FePb2TaSe6 (Fm-3m) / GGA-PBE / average volume per atom 25.3 Å³/atom
CuO (P42/mmc) / GGA-PBEsol / average volume per atom 10.7 Å³/atom; vs experiment: CuO (C2/c): volume 10.13 Å³/atom (diffraction)
NiCo3Si8 (R-3m) / GGA-PBE / cell parameter a 3.794 Å / cell parameter along the c axis 37.26 Å / mass density 4.936 g/cm³ / average nearest-neighbour interatomic distance 2.303 Å / min. Ni–1NN distance 2.337 Å / maximum distance from Ni to its first-shell neighbors 2.384 Å
MoTiHf2N4 (P4mm) / r²SCAN / density of electronic states g(E) within roughly 0.2 eV on either side of the Fermi level 0.475 states/eV per atom
NbWMoC3 (P-6m2), P-6m2 order with 14% unlike pairs / LDA / density of electronic states g(E) within roughly 0.4 eV on either side of the Fermi level 0.398 states/eV per atom
BiAuCs2Br6 (P4/mmm), P = 1 GPa / WC (remark: doubtful) / density of electronic states g(E) within roughly 0.2 eV on either side of the Fermi level 0.143 states/eV per atom
TaScSr2O6 (P4/mmm), strained +1.8% in shear between [110] and [001] / GGA-PBE (remark: doubtful) / hole eff. mass (directional harmonic avg.) 1.494 m_e
AlSc3B (Pm-3m), P = 6 GPa / r²SCAN / density of electronic states g(E) within roughly 0.2 eV on either side of the Fermi level 1.043 states/eV per atom
TiWN2 (P3m1), lattice fixed to that of WMoN2 / LDA / total DOS at the Fermi energy 0.525 states/eV per atom
SbGaSe2Te, 2D sheet, in-plane εxx = εyy = -0.5% / PW91 (remark: doubtful) / conduction band minimum below the vacuum level 4.42 eV
K2SbNbO6 (Fm-3m) / GGA-PBE (remark: without LO-TO splitting) / highest phonon wavenumber at q = 0 (without LO–TO splitting) 815 cm-1
ZnCuSe2 (Pmc21), lattice fixed to that of CuZnS2 / rSCAN / density of electronic states g(E) within roughly 0.2 eV on either side of the Fermi level 0.509 states/eV per atom
TiZr2SiO8 (I-4m2) / HSE06 / calculated smallest valence-to-conduction band gap at the same k-point 5.380 eV
AlInO3 (R3), (0001) biaxial strain, ε = +1.5% / GGA-PBEsol / electron effective mass 0.26 m_e
γ-germanium nitride / GGA-PBE / cell parameter a 8.313 Å / mass density 6.334 g/cm³ / average nearest-neighbour interatomic distance 1.945 Å; vs experiment: a = 8.213 Å (powder, X-ray diffraction), density 6.57 g/cm³ (γ, spinel)
ordered Hf0.5Zr0.5O2 (Pc), (100) biaxial strain, ε = -1% / GGA-PBEsol / calculated smallest valence-to-conduction band gap at the same k-point 3.767 eV